ordered Mg0.5Cd0.5S [P-4m2, no. 115] by HSEsol => average volume per atom 23.4 Å^3/atom
Ti4Sb2Se3S8 [P-1, no. 2] by r2SCAN+rVV10 => bulk modulus 27 GPa
Sc2NiAl4Ge2 [I4/mmm, no. 139] by r²SCAN => average volume per atom 16.8 Å^3/atom
ordered Cs2Zr0.5Ti0.5As2 [I222, no. 23] by r²SCAN => magnetic moment 0.00 Bohr magnetons per atom
ThZr2N4 [Cmcm] by HSE06 => average volume per atom 13.4 Å^3/atom
Nd2Ge2O7 (neodymium digermanate) [Fd-3m, no. 227], neutral O vacancy by r²SCAN (remark: 4f moments left out) => change in net magnetic moment per vacancy 0.00 Bohr magnetons
PdAlF7 [C2221, no. 20] by r²SCAN => G-modulus 27 GPa, Young's modulus (Y) 68 GPa
La3CdP3Te [R3m, no. 160] by r²SCAN => magnetic moment 0.00 Bohr magnetons per atom
Al2TiO5 (dialuminium titanium pentaoxide) [Pbam, no. 55] by r²SCAN => magnetic moment 0.00 Bohr magnetons per atom
NaBi2FeO6 [R3, no. 146] by r2SCAN+U+rVV10 => enthalpy of formation -1.43 eV/atom
ilmenite-type manganese metagermanate [R-3, no. 148] by HSE06 => average volume per atom 10.4 Å^3/atom [expt.: MnGeO3 (Pbca): volume 12.20 Å³/atom (diffraction)]
TaP (tantalum monophosphide) [I41md, no. 109] by r²SCAN => average volume per atom 15.7 Å^3/atom
Cr3H3SiCO6 [P-3, no. 147] by r2SCAN+U+rVV10 => calculated Eg^dir 3.08 eV
Te4O9 [R-3, no. 148], Sb incorporated on the Te sublattice by r2SCAN+rVV10, against HSE06's band edges => deepest defect level measured from the nearest band edge 1.65 eV, donor transition level below the conduction band minimum 2.01 eV, dopant acceptor ionisation energy from the valence-band edge 1.65 eV
Zr5TlB8Bi [P3m1] by r2SCAN+rVV10 => enthalpy of formation -0.88 eV/atom
Mg3WN4 [I-42m, no. 121] by r2SCAN+rVV10 => G-modulus 67 GPa, Young's modulus (Y) 172 GPa